First-principles data

crystal, symmetry, measured, method, bulk modulus K [GPa]
omega-phase Ti, -, bulk modulus = 107 GPa (equation of state from high pressure-temperature diffraction), DFT-r2SCAN, 119
Ta2NbAl5, I4/mmm, -, DFT-r2SCAN, 149
ZrIr, P4/mmm, -, DFT-r2SCAN, 205
Cs2KRbS6, Cm, -, DFT-r2SCAN, 16
Pb2AlNbO6, Fm-3m, -, DFT (LDA), 200
Sr2ScNbO6, Fm-3m, -, DFT-PBEsol, 164
Ca3Cu2Cd2P4, P-3m1, -, PET-OMAD-S (machine-learned potential), 69
Mg2NiCd, Fm-3m, -, DFT (LDA), 86
La9Mn2Sn3, P-3m1, -, PET-OMat-S (machine-learned potential), 39
Cd2ZnS3, P3m1, -, Stillinger-Weber (force field), 74
Mg2ZrTiIr2Zn2, P-4m2, -, DFT-PBEsol, 143
SrIn, Pm-3m, -, HSE12s, 29